Simulation summary

PET-OMat-S (machine-learned potential) gives AgCuCo₄Ti₂ (space group P4/mmm) (at 10 GPa) a cell volume per atom of 11.9 Å3/atom.
DFT-r2SCAN gives Ge₄Si₅C₃ (space group Cm) (at 4 GPa) a cell volume per atom of 17.8 Å3/atom.
DFT-r2SCAN gives PtPdCo₄ (space group Cm) (FM ordering) a cell volume per atom of 12.5 Å3/atom.
DFT-PBEsol gives SnCdPb₂Te₄ (space group Cccm) (uniaxially strained by +1.6% along [100]) a cell volume per atom of 31.3 Å3/atom.
SevenNet-0 (machine-learned potential) gives Al₃Ga₅N₄As₄ (space group R3m) a cell volume per atom of 16.6 Å3/atom.
In experiments on unstrained NbPt3 (P21/m), the volume is 15.35 Å³/atom (diffraction). PET-MAD-S 1.6 (machine-learned potential) predicts that NbPt3 (space group Pmmn) (-1% biaxial strain in the (100) plane) has a cell volume per atom of 15.5 Å3/atom.
LAK predicts that MoTa₂Ge₂Si₄ (space group C2) (at 6 GPa) has a cell volume per atom of 14.5 Å3/atom.
As measured, unstrained GaAgS2 (I-42d) has a volume of 21.15 Å³/atom (diffraction). DFT-HSE06 gives chalcopyrite GaAgS₂ (uniaxially strained by +1% along [100]) a cell volume per atom of 21.8 Å3/atom.
vdW-DF3-opt1 gives Nb₆HfP₄ (space group P6̄m2) a cell volume per atom of 16.1 Å3/atom.
DFT-HSE06 predicts that Si₄AsN₃O₂ (space group P1) (P1 ordering, 54% unlike pairs) has a cell volume per atom of 13.5 Å3/atom.
DFT-PBEsol gives PuCeBa₂O₆ (space group Fm3̄m) a cell volume per atom of 16.8 Å3/atom.
HISS gives Sc4SbS3 (space group Pmm2) a cell volume per atom of 19.9 Å3/atom.